First-principles data

Ga7Te10 (No. 155) (+1.2% strain applied along the [1-100] axis) was studied in PBEsol, where its strain energy per atom equals 0.351 meV atom⁻¹ and its uniaxial stress (tension positive) equals 0.384 GPa. weberite-type Y3TaO7 (No. 20) was studied in PBEsol, where its orientationally averaged effective hole mass (harmonic average) equals 1.820 m_0. Within r2SCAN, BaO2 (Pnma) (at 4.5 GPa) is found to have a longest O bond length in the first coordination shell of 1.461 Å and a (V − V0)/V0 of -5.580 %. Within PBE, InCuAu2Sn2 (No. 71) is found to have an electronic density of states near the Fermi level (within about 0.2 eV) of 0.387 states/eV per atom. ScMn2Sb2 (No. 164) was studied in PBE, where its calculated band gap Eg equals 0.00 eV. 2H-molybdenum diselenide (No. 194) was studied in rev-vdW-DF2, where its cell volume per atom equals 20.5 Å^3/atom. K2AgLuCl6 (Fm-3m) was studied in PBE, where its D_calc equals 3.215 g/cm^3, its mean nearest-neighbor separation equals 2.818 Å, its length of lattice vector a equals 10.58 Å and its average Lu-site bond length (6 nearest neighbors) equals 2.568 Å. Within vdW-DF-cx, Ca2SrTi3O9 (No. 38) (-4.5% strain applied along the [100] axis) is found to have a calculated band gap Eg of 2.44 eV. PtFeNi2 (No. 47) was studied in PBEsol (remark: not the ground state), where its D_calc equals 12.89 g/cm^3, its mean nearest-neighbor separation equals 2.487 Å, its length of lattice vector a equals 2.616 Å, its lattice parameter b equals 3.483 Å, its unit-cell parameter c equals 5.207 Å and its average Pt-site bond length (12 nearest neighbors) equals 2.591 Å. Within PBEsol, TaSbO5 (P2/m) (+2.4% biaxial strain in the (001) plane) is found to have a calculated lowest direct band-gap energy E_dir of 0.972 eV. Na2Ba2H3F3 (No. 115) (pressure: 6 GPa) was studied in mBJ, where its calculated lowest direct band-gap energy E_dir equals 5.406 eV. ruthenium aluminide (No. 187) was studied in PBE, where its cell volume per atom equals 14.2 Å^3/atom. Experiment gives RuAl (Pm-3m) a volume of 13.39 Å³/atom (diffraction). Within r2SCAN, ilmenite-type MnNiO3 ((11-20)-plane biaxial strain: -2.4%) (remark: doubtful) is found to have an orientationally averaged effective hole mass (harmonic average) of 1.566 m_0. Li2FeCoP2 (P-4m2) (+0.5% biaxial strain in the (001) plane) was studied in CHGNet 0.3.0 (machine-learned potential), where its cell volume per atom equals 12.9 Å^3/atom. rutile-type ruthenium dioxide (+1% strain applied along the [001] axis) was studied in PW91, where its cell volume per atom equals 10.7 Å^3/atom. When unstrained RuO2 (P42/mnm) is measured, the volume is 10.45 Å³/atom (diffraction). Within PBE, hafnon (hafnium silicate) (+2.25% shear, axes [100] and [001]) is found to have a mean nearest-neighbor separation of 1.718 Å, a shortest bond length from Si to its first coordination sphere of 1.633 Å and a longest Si bond length in the first coordination shell of 1.643 Å. HfNbN2 (No. 12) was studied in MS2 (remark: doubtful: it includes the strain energy of another functional's geometry), where its heat of formation equals -1.52 eV/atom. Within r2SCAN, PbBiFeTiO6 (Imm2) is found to have a length of lattice vector a of 5.386 Å, a lattice parameter b of 5.397 Å, a unit-cell parameter c of 9.170 Å, a D_calc of 7.673 g/cm^3, a mean nearest-neighbor separation of 1.980 Å and a shortest bond length from Pb to its first coordination sphere of 2.516 Å. Mn3AsC (Pm-3m) was studied in LDA (VWN) (remark: not the ground state), where its calculated band gap Eg equals 0.00 eV. Within SevenNet-l3i5 (machine-learned potential), ordered Al0.5Ga0.5Sb (No. 123) is found to have a cell volume per atom of 23.8 Å^3/atom. RbCa4AsO3 (P-6m2) was studied in r2SCAN, where its calculated band gap Eg equals 1.71 eV. Within MACE-MPA-0 (machine-learned potential), BaPTe3 (P21/c) is found to have a GH of 7.32 GPa, a Young's modulus (Voigt–Reuss–Hill average) of 19.96 GPa, an isotropic Poisson ratio (VRH) of 0.363, an isotropic aggregate VP of 2.595 km s⁻¹, a polycrystalline transverse sound velocity of 1.204 km s⁻¹ and a Debye temperature (elastic) of 122.0 K. Within PET-OMat-S (machine-learned potential), tetragonal SrTiO3 (I4/mcm) (-1.5% uniaxial strain along [001]) is found to have a strain energy per atom of 2.171 meV atom⁻¹ and a uniaxial stress (tension positive) of -3.738 GPa. A nanosheet of TaAsCl was studied in PBEsol (remark: doubtful), where its vacuum work function equals 5.06 eV. Within PBE, Li6SiWTe8 (P-42m) is found to have a D_calc of 3.618 g/cm^3, a mean nearest-neighbor separation of 2.634 Å, a length of lattice vector a of 6.671 Å, a unit-cell parameter c of 13.14 Å and an average first-shell bond length around the Te site of 2.672 Å. Within PBE, SnSi5 (No. 164) is found to have an electronic density of states near the Fermi level (within about 0.4 eV) of 0.091 states/eV per atom. Within PBEsol, IrNiGeSi (No. 6) is found to have an average Ir-site bond length (10 nearest neighbors) of 2.593 Å. A sheet of H2ZnO2 (+2% biaxial strain in its plane) was studied in HSE06, where its electron affinity equals 1.18 eV. In5GaSe5S (No. 156) (+3% strain applied along the [1-100] axis) was studied in PBE+D3(BJ), where its length of lattice vector a equals 4.056 Å, its unit-cell parameter c equals 24.33 Å, its D_calc equals 5.227 g/cm^3, its mean nearest-neighbor separation equals 2.618 Å, its shortest bond length from Se to its first coordination sphere equals 2.543 Å and its longest Se bond length in the first coordination shell equals 2.666 Å. α-germanium nitride ((0001)-plane biaxial strain: -2%) was studied in r2SCAN (remark: doubtful), where its orientationally averaged effective hole mass (harmonic average) equals 1.462 m_0. ordered Li2Ge0.5Si0.5Te3 (No. 8) was studied in PET-OMat-S (machine-learned potential), where its heat of formation equals -0.54 eV/atom. anatase TiO2 (I41/amd) (at 6 GPa) was studied in Buckingham (force field), where its cell volume per atom equals 11.0 Å^3/atom. Experimentally, TiO2 (I41/amd) at ambient pressure has a volume of 11.35 Å³/atom (298 K, diffraction).